1. ZnZr6N (R-3, no. 148): r2SCAN K0 108 GPa
2. Ga2Co3Mn (Cmmm, no. 65): r2SCAN K0 169 GPa
3. PdSbO4 (I41md, no. 109): r2SCAN K0 195 GPa
4. Y3AsS2 (Immm, no. 71): r2SCAN K0 92 GPa
5. HgBeSi2P4 (I-4, no. 82): r2SCAN K0 92 GPa
6. W5Ta3 (Im-3m, no. 229): r2SCAN K0 276 GPa
7. Ba3N (P63/mcm, no. 193): r2SCAN+rVV10 K0 14 GPa
8. CaV3O8 (P21/m): r2SCAN K0 81 GPa
9. Sc4P3Te (P63/mmc, no. 194): r2SCAN+rVV10 K0 95 GPa
10. Ni2TiMg3 (Fd-3m, no. 227): r2SCAN K0 86 GPa
11. ZrAuGa2 (P4/mmm): PBEsol K0 130 GPa
12. AlPtMg2 (P63/mmc, no. 194): r2SCAN+rVV10 K0 99 GPa
13. GdMnO3 (Pnma): r2SCAN+U+rVV10 K0 172 GPa [experimental value: bulk modulus = 175 GPa (orthorhombic perovskite, 300 K, synchrotron powder XRD in DAC)]
14. Rh2Ni (Immm, no. 71): r2SCAN K0 236 GPa
15. GaZn2Ra3 (C2/c, no. 15): r2SCAN K0 21 GPa
16. Li2Pd13 (P-1): r2SCAN K0 152 GPa